Formula & Space group & Case & Functional & Result & experimental value \\
\hline
ScInGaN3 & P3m1 & -2.4% biaxial strain in the (10-10) plane, other dimensions held & DFT-HSE06 & theoretical smallest direct gap 3.257 eV & - \\
BN & #187 & - & DFT (LDA) & theoretical smallest direct gap 4.304 eV & BN (hexagonal (h-BN), P63/mmc): smallest direct gap = 6.4 eV (film, 300 K, photocurrent spectroscopy) \\
TaNi2 & I4/mmm & +0.75% biaxial strain in the (100) plane & PBE+SOC & density of states within about 0.2 eV of the Fermi level 0.488 states/eV per atom; mean Fermi velocity 3.799 10⁵ m/s & - \\
HfV3Se8 & P1 & - & MACE-MPA-0 (machine-learned potential) & shear modulus (Hill average) 23.46 GPa; Young's modulus (Hill average) 61.01 GPa; Poisson's ratio (Hill average) 0.300; longitudinal speed of sound in a polycrystal 3.564 km/s; transverse speed of sound in a polycrystal 1.904 km/s; elastic Debye temperature 231.0 K & - \\